r²SCAN+rVV10 predicts that IrPtBi4 in P2/m has an elastic shear modulus of 16.1 GPa, an E of 44.5 GPa, a Poisson's ratio ν of 0.38, a ρ_calc of 13.1 g cm⁻³, a hydrostatic bulk modulus of 63.2 GPa and a universal anisotropy index A^U of 3.1.
Measurements on GeTe0.8Se0.2 (alloy, R3m) find a bulk modulus of 45 GPa (synchrotron powder XRD in a diamond anvil cell). r²SCAN+rVV10 gives ordered GeTe0.8Se0.2 in I4/mmm, #139 an elastic shear modulus of 45.1 GPa, an E of 106 GPa, a Poisson's ratio ν of 0.17, a ρ_calc of 6.24 g cm⁻³, a hydrostatic bulk modulus of 53.8 GPa and a universal anisotropy index A^U of 1.7.
As measured, K2PdBr4 (P4/mmm) has a density of 3.559 g/cm³. r²SCAN+rVV10 predicts that dipotassium tetrabromopalladate in P4/mmm, #123 has an elastic shear modulus of 8.7 GPa, an E of 21.9 GPa, a Poisson's ratio ν of 0.26, a ρ_calc of 3.67 g cm⁻³, a hydrostatic bulk modulus of 14.9 GPa and a universal anisotropy index A^U of 0.42.
DFT (r2SCAN) predicts that Ga2La3Si2 in C2/m, #12 has an elastic shear modulus of 38.7 GPa, an E of 95.3 GPa, a Poisson's ratio ν of 0.23, a ρ_calc of 5.86 g cm⁻³, a hydrostatic bulk modulus of 56.0 GPa and a universal anisotropy index A^U of 1.4.
r²SCAN+rVV10 gives SrAg2SiSe3S in P1 an elastic shear modulus of 17.5 GPa, an E of 46.7 GPa, a Poisson's ratio ν of 0.34, a ρ_calc of 5.23 g cm⁻³, a hydrostatic bulk modulus of 44.7 GPa and a universal anisotropy index A^U of 0.56.
DFT (r2SCAN) predicts that Nb4Ta5Ti in C2/m, #12 has an elastic shear modulus of 47.4 GPa, an E of 131 GPa, a Poisson's ratio ν of 0.38, a ρ_calc of 12.3 g cm⁻³, a hydrostatic bulk modulus of 182 GPa and a universal anisotropy index A^U of 0.04.
DFT (r2SCAN) gives BaGaGe in P63/mmc, #194 an elastic shear modulus of 37.2 GPa, an E of 87.9 GPa, a Poisson's ratio ν of 0.18, a ρ_calc of 5.55 g cm⁻³, a hydrostatic bulk modulus of 45.6 GPa and a universal anisotropy index A^U of 0.09.
DFT (r2SCAN) predicts that BiHfLiS4 in Imma, #74 has an elastic shear modulus of 24.5 GPa, an E of 62.7 GPa, a Poisson's ratio ν of 0.28, a ρ_calc of 5.22 g cm⁻³, a hydrostatic bulk modulus of 47.3 GPa and a universal anisotropy index A^U of 0.61.